Computed values

| compound | space group | system | method | remark | E_form [eV per atom] | lab value |
|---|---|---|---|---|---|---|
| tetragonal La2PN | P4/mmm | - | PBE | - | -1.19 | - |
| tetragonal In2NAs | P-4m2 | - | PET-OMAD-S (machine-learned potential) | - | 0.08 | - |
| Ni4GeS8 | F-43m | - | PET-OMat-S (machine-learned potential) | - | -0.23 | - |
| CaLa2Hf | P-3m1 | - | PET-OMAD-S (machine-learned potential) | - | 0.20 | - |
| Ti2N2O | Cmc21 | - | LDA | doubtful: it includes the strain energy of another functional's geometry | -2.03 | - |
| tetragonal VHfO4 | I-4m2 | initialized in the I-4m2 phase | LDA | - | -3.29 | - |
| monoclinic CuVBr2F | P2/m | - | LAK | doubtful: it includes the strain energy of another functional's geometry | -1.47 | - |
| ScGaP2 | P3m1 | - | PBEsol | - | -0.61 | - |
| tetragonal SnZrPb2O6 | P4/mmm | - | PW91 | doubtful: it includes the strain energy of another functional's geometry | -1.94 | - |
| hexagonal PtGe | P6_3mc | - | LDA | - | -0.21 | PtGe (Pnma): formation enthalpy = -91 kJ/mol (by direct synthesis calorimetry) |
| monoclinic Hf3Si3N8 | C2 | - | MACE-MPA-0+D3(BJ) (machine-learned potential) | - | -1.34 | - |
| trigonal SnSbBr | P3m1 | - | r²SCAN | doubtful: it includes the strain energy of another functional's geometry | -0.18 | - |
| monoclinic NbLuO4 | P2/c | - | MACE-MPA-0 (machine-learned potential) | - | -3.30 | - |
| orthorhombic Zn2CdMgS4 | Amm2 | - | SevenNet-l3i5 (machine-learned potential) | - | -0.87 | - |
| monoclinic SnNa2CPO7 | P2_1/m | - | PBEsol | - | -1.90 | - |
| trigonal Hf2SeTe3 | P3m1 | - | PBE | doubtful: it includes the strain energy of another functional's geometry | -0.82 | - |